DFT results

Formula  Symmetry  Case  Method  Remark  Volume [Å³/atom]  expt.
wurtzite GaAs  #186  -  DFT (PBEsol)  -  23.0  GaAs (F-43m): volume = 22.59 Å³/atom (diffraction)
SiSn  #156  -  optB88-vdW  -  27.8  -
NaLiTa2O6  #146  -  DFT (PBE)  -  11.7  -
HCl  #107  at p = 2 GPa  PET-MAD-S 1.6+D3(BJ) (machine-learned potential)  -  15.8  HCl (Cmc21) at ambient pressure: volume = 19.77 Å³/atom (diffraction)
MnCoNi6  #123  under biaxial strain of -0.8% in the (001) plane  MEAM (force field)  -  11.1  -
bcc K  -  -  PET-OMat-S (machine-learned potential)  -  72.9  volume = 75.62 Å³/atom (diffraction)
WMoSe4  #187  -  GFN1-xTB (tight binding)  doubtful: it relaxed to a cell whose proportions differ from the given one's by over 8%  19.3  -
SrAl2ZrO6  #44  at p = 3 GPa  PET-MAD-S 1.6 (machine-learned potential)  -  10.1  -
SnSi2  P3m1  -  DFT (PBEsol)  -  24.4  -
SnTiC2  R-3m  -1.2% biaxial strain in the (0001) plane  DFT (PBE)  -  11.9  -
rock-salt SiC  Fm-3m  -  PET-MAD-S 1.6 (machine-learned potential)  -  8.2  SiC (R3m): volume = 10.33 Å³/atom (diffraction)
PtPb  P63/mmc  -  DFT (PBE)  -  23.1  volume = 21.49 Å³/atom (diffraction)
WMo3N4  #10  under biaxial strain of +1.2% in the (010) plane  DFT (PBEsol)  -  10.0  -
WMoCoB2  #65  -  DFT (PBEsol)  -  10.1  -
CdHgBeTe3  P3m1  +0.75% uniaxial strain along [1-100]  DFT (PBE)  -  31.7  -
WC-type NbN  #187  under biaxial strain of +0.5% in the (0001) plane  PET-MAD-S 1.6 (machine-learned potential)  -  11.1  unstrained NbN (P-6m2): volume = 10.44 Å³/atom (diffraction)
Ti5Cr2N7  #12  C2/m chemical order, 38% hetero-pairs  DFT (PBEsol)  -  9.0  -
Rb4CdAsP  R3m  -  PET-OMat-S+D3(BJ) (machine-learned potential)  -  40.7  -
TaNb3C4  C2/m  at 1.5 GPa  PET-MAD-S 1.6 (machine-learned potential)  -  11.2  -
Co3PdPt3  #146  -  PET-OMat-S (machine-learned potential)  -  13.8  -
MgHg2ZnO4  #47  -  DFT (r2SCAN)  -  12.5  -
Pb2TiNbO6  #123  -  WC  -  12.7  -
CrZnSe2  #156  -  PET-OMat-S (machine-learned potential)  -  24.1  -
B2 MgAg  #221  at p = 8 GPa  DFT (PBE)  -  16.8  MgAg (Pm-3m) at ambient pressure: volume = 18.00 Å³/atom (diffraction)
CuTe  #225  -  SevenNet-l3i5 (machine-learned potential)  -  20.6  CuTe (Pmmn): volume = 21.37 Å³/atom (diffraction)
CrFeRh4Ge2  R-3m  -  PET-OMat-S (machine-learned potential)  -  14.0  -
YScGaN3  I4mm  -  DFT (PBE)  -  12.5  -
Co2Cu3  R-3m  +1.5% biaxial strain in the (0001) plane  EAM (force field)  -  11.8  -
cubic spinel CuCr2O4  -  -  SevenNet-0 (machine-learned potential)  -  10.8  CuCr2O4 (I41/amd): volume = 10.10 Å³/atom (293 K, diffraction)
BiInN2  #123  -  DFT (PBE)  -  15.3  -
Ce4AuPdCu2  #47  at p = 2 GPa  DFT (PBE)  -  20.9  -
YLuO3  #156  -  CHGNet 0.3.0 (machine-learned potential)  -  13.3  -